Calculated properties

HSE06 run on CaB2O4 (No. 66) finished: atomic volume = 9.7 Å3/atom [measured: CaB2O4 (Pccn): volume 10.35 Å³/atom (diffraction)]
r2SCAN+SOC run on Cu2In (No. 63) finished: atomic volume = 15.0 Å3/atom